{"formula": "tetragonal CuGaBr4 (copper gallium bromide)", "sg": "I-4", "xc": "GGA-PBEsol", "compression modulus [GPa]": 9}
{"formula": "trigonal ordered SnSe1.25Te0.75", "sg": "P3m1", "xc": "BEEF-vdW", "V/N [Å^3/atom]": 30.5}
{"formula": "Li2PbGeS3Se", "sg": "Cm", "case": "-1% biaxial strain in the (010) plane", "xc": "LDA", "V/N [Å^3/atom]": 20.3}
{"formula": "rhombohedral InCrO2 (indium chromium oxide)", "sg": "R-3m", "case": "+1.5% biaxial strain in the (11-20) plane", "xc": "PBEsol+SOC", "net spin moment [μ_B/atom]": 0.73}
{"formula": "monoclinic In4BAs2PSb2", "sg": "Cm", "xc": "MACE-MPA-0 (machine-learned potential)", "lowest zone-centre optic mode frequency (negative when imaginary) [cm⁻¹]": 46.34}
{"formula": "monoclinic K3In2I5 (potassium indium iodide)", "sg": "C2/m", "xc": "GGA-PBEsol", "remark": "without LO-TO splitting", "highest phonon wavenumber at q = 0 (without LO–TO splitting) [cm⁻¹]": 118}
{"formula": "hexagonal Co-Pt compound CoPt5", "sg": "P-62m", "xc": "HSE", "calculated VBM–CBM gap [eV]": 0.00}
{"formula": "rhombohedral CaPb2Br6 (calcium lead bromide)", "sg": "R-3m", "xc": "r2SCAN+rVV10", "remark": "doubtful", "hole eff. mass (directional harmonic avg.) [m_e]": 1.205}
{"formula": "PbBrI", "sg": "P21/m", "case": "+2% biaxial strain in the (100) plane", "xc": "r2SCAN+rVV10", "maximum first-shell bond length around lead [Å]": 3.239, "perpendicular strain ε⊥ along the (100) normal [%]": -2.326}
{"formula": "Mg4OTe3", "sg": "R3m", "xc": "MACE-MPA-0 (machine-learned potential)", "remark": "without LO-TO splitting", "highest phonon wavenumber at q = 0 (without LO–TO splitting) [cm⁻¹]": 551}
{"formula": "tetragonal Ti-Ni compound Ti2Ni", "sg": "I4/mcm", "xc": "HSE", "density of electronic states g(E) within roughly 0.2 eV on either side of the Fermi level [states/eV per atom]": 0.705}
{"formula": "CdTe", "sg": "P42/mnm", "experimental value": "CdTe (F-43m): volume = 34.01 Å³/atom (diffraction)", "xc": "Stillinger-Weber (force field)", "V/N [Å^3/atom]": 36.8}